- bcc wolfram(111) slab, 7.3 Å film: r2SCAN+rVV10 N(E) within ~0.2 eV of EF 0.900 states/eV per atom
- monoclinic AgAu3Pd2(100) slab in C2/m, 4.6 Å film: EAM (force field) γ_surf 1.09 J m-2
- NiAgCu2 in I-4m2, (100) surface, 3.7 Å film: PET-OMat-S (machine-learned potential) γ_surf 1.34 J m-2
- cubic barium metastannate, strontium atom occupying a barium lattice site (SrBa), 1 in 7: PBEsol calculated largest gap near EF 0.781 eV, calculated occupied-unoccupied gap 0.781 eV [experiment: undoped BaSnO3 (perovskite, Pm-3m): band gap 3.2 eV]
- hexagonal boron nitride in P-6m2, atomically thin sheet, 2 layers: PBE0 calculated smallest direct gap 6.670 eV [experiment: BN (hexagonal layered, P63/mmc): smallest direct gap 6.36 eV (film, 300 K, photocurrent excitation spectroscopy)]
- monoclinic Ba2O9SrTi3 in Pm, neutral titanium monovacancy (VTi) (site 1 of 2), 30-atom cell: PBEsol (remark: doubtful: it relaxed to a cell whose proportions differ from the given one's by over 8%) calculated largest gap near EF 2.323 eV, calculated occupied-unoccupied gap 0.000 eV
- 6H-cadmium diiodide in P3m1, selenium atom occupying an iodine lattice site (SeI) (site 3 of 6), 16.7% Se: PBE+D3(BJ) net μ_spin per cell 1 μ_B, largest local magnetic moment (spin contribution) 0.432 μ_B
- lanthanum carbide, (110)-oriented film, about 14 Å thick, with Sr for the outermost La: PBE work function Φ 2.45 eV
- triclinic AlIn5O12W in P1: PBE conduction-band effective mass 0.27 m0
- hexagonal CaCuP in P63/mmc, cadmium atom occupying a copper lattice site (CdCu), 1 in 8: PBE ΔE_sub 1.46 eV
- MgHgSeTe in R3m, (11-20) surface, 6.7 Å film: PBEsol EA 4.01 eV
- L10 NiPd in P4/mmm: LDA (remark: doubtful: it includes the strain energy of another functional's geometry) enthalpy of mixing ΔH_mix with respect to pure Fm-3m nickel and Fm-3m palladium 45.22 meV per atom
- β-disilver telluride(010) slab in P21/c, 8.8 Å film: r2SCAN ionization energy 4.88 eV
- wurtzite AlN in P63mc, (10-10) surface, 13.5 Å film: SCAN (remark: doubtful: it includes the strain energy of another functional's geometry) γ_surf 2.41 J m-2
- rhombohedral LiNaNb2O6 in R3: PBE density 4.409 g cm⁻³, mean nearest-neighbour distance 1.958 Å, a-axis length 5.389 Å, lattice constant c 14.00 Å, average nearest-neighbor distance around Li (CN = 6) 2.227 Å, average nearest-neighbor distance around Na (CN = 6) 2.419 Å
- orthorhombic C4MoTa2W in Amm2: PBE N(E) within ~0.4 eV of EF 0.533 states/eV per atom
- tetragonal tungstia in P4/mmm, neutral tungsten self-interstitial (W_i), under -0.5% of biaxial strain in the (001) plane, 32-atom cell: PBE (remark: doubtful: the moment doesn't fit the electron count, so bands are partly filled on this k-mesh) net μ_spin per cell 1.825 μ_B, largest local magnetic moment (spin contribution) 1.929 μ_B
- In3P2As in P3m1, (11-20) surface, 6.3 Å film: PBE (remark: doubtful: it includes the strain energy of another functional's geometry) γ_surf 0.59 J m-2
- orthorhombic HfN4Ti2Zr in Pmmm, neutral hafnium monovacancy (VHf), 32-atom cell, from the pure elements: PET-MAD-S 1.6 (machine-learned potential) energy of formation 3.38 eV
- monoclinic AlAs3In2 in Cm: PBEsol volume per atom 26.2 A^3/atom
- tetragonal Ge5Pb2Si3 in I-4m2: PBE N(E) within ~0.4 eV of EF 0.106 states/eV per atom
- TiCrI6 in R3: PBE+D3(BJ) magnetization M 0.50 μB per atom
- monoclinic Pb2Se2SnTe in C2/m, antimony atom occupying a tin lattice site (SbSn), 1 in 5: PET-MAD-S 1.6 (machine-learned potential) ΔE_sub 0.84 eV
- Hf2CN in R-3m, Zr substituting for Hf (next to 3 C and 3 N), under -0.5% of biaxial strain in the (0001) plane ({111} on the underlying cubic axes), 1 in 16: PBEsol ΔE_sub 0.15 eV